Sr4Sb2Se (Pbam) was studied in hybrid DFT (HSE06), where its hole Fermi surface complexity factor (HSE06) equals 2.5, its minimum effective mass of holes over all directions at the HSE06 level equals 0.31 m0, its largest principal hole effective mass (HSE06) equals 9.29 m0, its smallest HSE06-calculated vertical energy distance from the hole band to the next band near the VB edge equals 0.00 eV, its assured valence-band Fermi surface complexity factor N_v*K* from HSE06 equals 2.5 and its assured hole density-of-states effective mass (HSE06) equals 1.19 m0. Within hybrid DFT (HSE06), Ge3As2Te6 (C2/m) is found to have a calculated energy gap of 0.5 eV. LaTaO4 (P2/c) was studied in DFT (r2SCAN), where its formation energy per atom equals -3.5 eV atom⁻¹. HgH2PO4 (P21/c) was studied in the Bethe-Salpeter equation (on r2SCAN's bands), where its BSE-calculated electron–hole binding energy of the lowest-lying spin-singlet exciton equals 1.053 eV, its first bright exciton energy above S_1 equals 0.000 meV, its energy of the first non-dark singlet exciton relative to the lowest singlet equals 0.000 meV, its total oscillator strength per unit volume of the lowest-energy bright exciton equals 0.20 per nm³, its first bright exciton's oscillator strength in its most strongly absorbed polarisation equals 0.6 per nm³ and its singlet–triplet energy gap ΔE_ST equals 775.5 meV. Within r2SCAN+rVV10, BN (P63/mmc) is found to have a mass per unit volume of 2.17 g cm⁻³, an energy relative to competing phases of 14 meV/atom and a cohesive energy E_c of 6.94 eV atom⁻¹. Experiment gives BN (P63/mmc) a density of 2.2 g/cm³ (hexagonal) and a cohesive energy of 6.6 eV per atom (hexagonal). (SF3)(BF4) (Pnma) was studied in hybrid DFT (HSE06), where its calculated minimum direct energy gap equals 7.33 eV. Within r2SCAN+rVV10, TaNb2TeIBr3Cl3 (Cm) is found to have a magnetic moment per atom of 0.0 Bohr magnetons per atom. Within DFT (r2SCAN), InN (P3m1) is found to have a magnetic moment per atom of 0.0 Bohr magnetons per atom. CdAl6SiSb8 (P-42m) was studied in a learned potential, quasi-harmonic to first order, on a structure that the potential relaxed and DFT didn't, where its linear thermal expansion coefficient α_c at 300 K calculated with a machine learning interatomic potential equals 4.7 ppm/K. Within DFT (r2SCAN), HfTi2N2 (Immm) is found to have a magnetic moment per atom of 0.0 Bohr magnetons per atom. Within DFT-PBEsol, TiNbRu4Ga2(100) (P4/mmm) is found to have a specific surface energy of 2.5 J/m². Within r2SCAN+U, MnS (P63/mmc) is found to have a bulk modulus B_0 of 80 GPa. In the lab, MnS (alabandite, Fm-3m) shows a bulk modulus of 72 GPa (powder, isothermal, static compression). Within r2SCAN, harmonic, AcAlO3 (Pm-3m) is found to have a lowest zone-centre optical mode frequency calculated with r2SCAN (negative if imaginary) of 179 cm-1, a highest q = 0 phonon frequency from the analytic part of the r2SCAN dynamical matrix of 591 cm-1, a lowest r2SCAN phonon frequency at zone-boundary points q = G/2 (negative if imaginary) of 84 cm-1, a r²SCAN minimum phonon frequency (negative if imaginary, otherwise set to 0) of 0 cm-1, a max. phonon freq. (r2SCAN) of 727 cm-1 and a r²SCAN mean phonon frequency of 359 cm-1. ordered PbZr0.75Ti0.25O3 (P21) was studied in hybrid DFT (HSE06), where its calculated SOC-corrected band gap equals 3.44 eV and its mass per unit volume equals 7.87 g cm⁻³. The (110) surface of ZnBeS2 (Pmc21) was studied in DFT (r2SCAN), where its specific surface energy equals 0.5 J/m². Ca2Zr7O16 (C2/m) was studied in DFT (r2SCAN), where its shear modulus μ equals 70 GPa and its elastic modulus (E) equals 180 GPa. CaO2 (C2/c) was studied in DFT (r2SCAN), where its bulk modulus B_0 equals 103 GPa. W5ReC6(21-30) (P-62m) was studied in DFT (r2SCAN), where its specific surface energy equals 4.0 J/m². Within DFT (r2SCAN), Ac4GeS3 (I4/mmm) is found to have a magnetic moment per atom of 0.0 Bohr magnetons per atom. Ca3Mg6Si5 (P63/m) was studied in DFT (r2SCAN), where its mass per unit volume equals 2.23 g cm⁻³, its energy relative to competing phases equals 32 meV/atom and its cohesive energy E_c equals 3.21 eV atom⁻¹. Within r2SCAN+rVV10, Rb3As9P2 (Pbcn) is found to have a dn_avg/dP of 130.28 10⁻³ per GPa, a highest photoelastic stress coefficient of 197.27 per TPa, a maximum acousto-optic figure of merit M_2 for longitudinal waves of 436.80 10⁻¹⁵ s³/kg and a largest Brillouin scattering figure of merit n⁷p²/ρv of 5366.3 10⁻⁹ m² s/kg. Ti2SiTe2 (R-3m) was studied in optB86b-vdW, where its magnetic moment per atom equals 0.0 Bohr magnetons per atom. LaBiO4 (C2/c) was studied in r2SCAN+rVV10, where its magnetic moment per atom equals 0.0 Bohr magnetons per atom. Within DFT (r2SCAN), LaB2C2 (P4/mbm) is found to have a volume of 12 Å^3/atom. When it is measured, the volume is 11.55 Å³/atom (diffraction).